[RPBE] CoVSi [#62], biaxial ε_∥ = -2%, (100) plane: near-Fermi-level density of states (DOS, window half-width ≈ 0.4 eV) = 0.722 states/eV per atom
[r²SCAN] ordered Hf0.25Zr0.75O2 [#38], biaxial ε_∥ = -3%, (001) plane: calculated minimum direct band gap = 4.984 eV
[SCAN] HfZr4O10 [I4/mmm] (remark: doubtful): direction-averaged hole mass m_h (harmonic mean) = 0.728 m_0
[PBE] SrHF [F-43m], +1.5% biaxial strain in the (001) plane: cell volume per atom = 17 A^3/atom
[r2SCAN+rVV10] WMoS4 [R3m], +2.4% biaxial strain in the (0001) plane: calculated band gap = 0.5 eV; vs measured: Mo0.5W0.5S2 (R3m): optical gap = 1.87 eV (nanostructure, 1 layer, 295 K, reflectance contrast)
[PBE] Mg2SiO4 [Fd-3m], -3% biaxial strain in the (001) plane, other dimensions held: calculated band gap = 5.5 eV; vs measured: unstrained Mg2SiO4 (forsterite, Pnma): band gap = 8.8 eV
[PBE] Ta2Se5 [#12]: calculated band gap = 0.0 eV
[WC] hexagonal BN: calculated minimum direct band gap = 3.490 eV; vs measured: BN (hexagonal (h-BN), P63/mmc): smallest direct gap = 6.45 eV (film, doped, 300 K, photocurrent excitation spectroscopy)
[rSCAN] Sc4AlN5 [I4/mmm], +2% uniaxial strain along [100]: calculated minimum direct band gap = 0.411 eV
[r2SCAN0] MgCd2Se3 [#156]: calculated minimum direct band gap = 3.014 eV
[PBE] ZnAuLa2 [#123], biaxial ε_∥ = +1.6%, (001) plane: cell volume per atom = 27 A^3/atom
[PBEsol] KLi2AuO2 [I4mm]: calculated band gap = 2.6 eV
[LAK] ZrTiN2 [R-3m]: near-Fermi-level density of states (DOS, window half-width ≈ 0.2 eV) = 0.377 states/eV per atom
[GW (G0W0@PBE)] CuBiC2O6 [R-3]: calculated minimum direct band gap = 1.985 eV
[SCAN] Ta3NbO10 [Pm] (remark: doubtful: it includes the strain energy of another functional's geometry): ΔH_f = -3.0 eV atom⁻¹
[PBE] La2MnGa3 [P63/mmc]: lattice parameter a = 5.861 Å, c = 8.694 Å
[GLLB-SC] Hf2BiNaO6 [#146], 4 GPa: CBM effective mass = 0.59 m_0
[HSE06] hexagonal diamond Si: calculated minimum direct band gap = 1.748 eV; vs measured: Si (Fd-3m): smallest direct gap = 3.4 eV (300 K)
[vdW-DF2] TiLa2MgO6 [#14], 9 GPa: CBM effective mass = 2.12 m_0
[r²SCAN] BaGeO2, 2D form: CBM depth below vacuum = 0.6 eV
[optB88-vdW] InSb (remark: without LO-TO splitting): top zone-centre optical mode = 169 cm⁻¹; vs measured: highest zone-centre phonon = 180 cm⁻¹ (zinc blende, Raman spectroscopy)
[PBE] CrWN [#129]: ΔH_f = -0.1 eV atom⁻¹
[B3PW91] SnSSe [#11]: calculated minimum direct band gap = 2.004 eV
[mBJ] ScAlO3 [R3c]: calculated minimum direct band gap = 5.987 eV
[PBE+D4] InB2N3 [#36], biaxial ε_∥ = -1.5%, (100) plane: calculated minimum direct band gap = 1.317 eV
[PET-MAD-S 1.6 (machine-learned potential)] Al2Ga3BiN6 [#156]: lowest zone-center optical phonon frequency (negative if imaginary) = 45.13 cm⁻¹
[LDA] AgNaTe [#129]: CBM effective mass = 0.06 m_0
[PBE] PbSe, 2D form: ionization potential = 4.5 eV
[HSE06@PBE] GeZrO4 [#11], uniaxial strain ε = +1% along [010]: calculated minimum direct band gap = 5.816 eV
[PBE] Al2GaScO6 [#146]: density = 4.452 g/cc, mean distance to the closest neighbouring atom = 1.928 Å, lattice parameter a = 5.032 Å, c = 13.50 Å, mean distance between the scandium site and the 6 closest atoms = 2.120 Å
[GFN1-xTB (tight binding)] ω-Ti (remark: without LO-TO splitting): top zone-centre optical mode = 279 cm⁻¹
[r²SCAN] TiMo3CN3 [P3m1]: near-Fermi-level density of states (DOS, window half-width ≈ 0.2 eV) = 0.308 states/eV per atom